GGA-PBEsol predicts that BrTeTl$_3$ (C2/m) ((100)-plane biaxial strain: -3%) (remark: without LO-TO splitting) has an ω$_{max}$(Γ) of 110 cm-1.
PET-OMat-S (machine-learned potential) gives B$_4$GaMo (Immm) (remark: without LO-TO splitting) an ω$_{max}$(Γ) of 943 cm-1.
BEEF-vdW gives PbSn$_4$Te$_5$ (R$\bar{3}$m) (remark: without LO-TO splitting) an ω$_{max}$(Γ) of 123 cm-1.
MACE-MPA-0 (machine-learned potential) gives Al$_4$As$_4$InSb (Imm2) (remark: without LO-TO splitting) an ω$_{max}$(Γ) of 336 cm-1.
rVV10 predicts that ClF (P21/c) (at 3 GPa) (remark: without LO-TO splitting) has an ω$_{max}$(Γ) of 609 cm-1.
PET-OMAD-S (machine-learned potential) predicts that AlN$_4$ScY$_2$ (P2/m) (remark: without LO-TO splitting) has an ω$_{max}$(Γ) of 646 cm-1.
r2SCAN meta-GGA predicts that In2Al2N3P (P3m1) (remark: without LO-TO splitting) has an ω$_{max}$(Γ) of 749 cm-1.
When unstrained FeSi (cubic B20, P213) is measured, the highest zone-centre phonon is 454 cm⁻¹ (single crystal, 4 K, far-infrared reflectivity). r2SCAN meta-GGA predicts that FeSi (iron monosilicide) (Pm$\bar{3}$m) ((111) biaxial strain, ε$_∥$ = +2%, ε$_⊥$ = 0) (remark: without LO-TO splitting) has an ω$_{max}$(Γ) of 336 cm-1.
r2SCAN meta-GGA predicts that BiLiOSe (P4/nmm) ((001)-plane biaxial strain: -1.5%) (remark: without LO-TO splitting) has an ω$_{max}$(Γ) of 488 cm-1.
r2SCAN meta-GGA predicts that CdRh$_5$ (P4/mmm) (+2.4% uniaxial deformation along [110], cell otherwise fixed) (remark: without LO-TO splitting) has an ω$_{max}$(Γ) of 220 cm-1.
HSE06+D3 predicts that F$_4$H$_2$Hg (C2/m) (remark: doubtful: two programs disagree under rVV10; without LO-TO splitting) has an ω$_{max}$(Γ) of 2656 cm-1.
r2SCAN meta-GGA predicts that Al$_4$As$_2$PSb (I$\bar{4}$) (constrained to the Ga$_4$As$_2$PSb lattice) (remark: without LO-TO splitting) has an ω$_{max}$(Γ) of 399 cm-1.
Experimentally, unstrained CeO2 (fluorite, Fm-3m) has a highest zone-centre phonon of 465 cm⁻¹. GGA-PBEsol gives ceria (CeO2) (Fm-3m) (-4.5% biaxial strain in the (110) plane) (remark: without LO-TO splitting) an ω$_{max}$(Γ) of 515 cm-1.
PET-OMat-S+D3(BJ) (machine-learned potential) gives orthorhombic antimony sulfide (remark: without LO-TO splitting) an ω$_{max}$(Γ) of 325 cm-1.
vdW-DF2 gives F$_6$NO$_2$V (Cmmm) (at p = 3 GPa) (remark: without LO-TO splitting) an ω$_{max}$(Γ) of 2195 cm-1.
GGA-PBEsol predicts that CoIr$_3$Sb$_4$Te$_4$ (R3) ((0001) biaxial strain, ε$_∥$ = +2.4%, ε$_⊥$ = 0) (remark: without LO-TO splitting) has an ω$_{max}$(Γ) of 216 cm-1.
r2SCAN meta-GGA predicts that Al$_6$As$_4$InSb$_3$ (C2/m) (at p = 2 GPa) (remark: without LO-TO splitting) has an ω$_{max}$(Γ) of 282 cm-1.
HSE06 hybrid DFT predicts that WPd2 (Immm) (remark: without LO-TO splitting) has an ω$_{max}$(Γ) of 228 cm-1.
GGA-PBEsol predicts that C$_4$HfSn$_2$Ti (P3m1) (remark: without LO-TO splitting) has an ω$_{max}$(Γ) of 726 cm-1.
GGA-PBEsol predicts that Ga$_3$Sr (R$\bar{3}$m) (remark: without LO-TO splitting) has an ω$_{max}$(Γ) of 193 cm-1.
GGA-PBEsol gives vacancy-ordered double perovskite rubidium hexachloroplumbate (Fm$\bar{3}$m) (constrained to the Rb$_2$PoCl$_6$ lattice) (remark: without LO-TO splitting) an ω$_{max}$(Γ) of 267 cm-1.
GGA-PBEsol predicts that KGaO$_2$ (potassium metagallate) (P6$_3$/mmc) (remark: without LO-TO splitting) has an ω$_{max}$(Γ) of 580 cm-1.
r2SCAN meta-GGA gives PtPd2Cd (P4/mmm) (remark: without LO-TO splitting) an ω$_{max}$(Γ) of 198 cm-1.
GGA-PBEsol gives Mg2Cd2HgTe5 (Imm2) (-0.8% biaxial strain in the (100) plane) (remark: without LO-TO splitting) an ω$_{max}$(Γ) of 254 cm-1.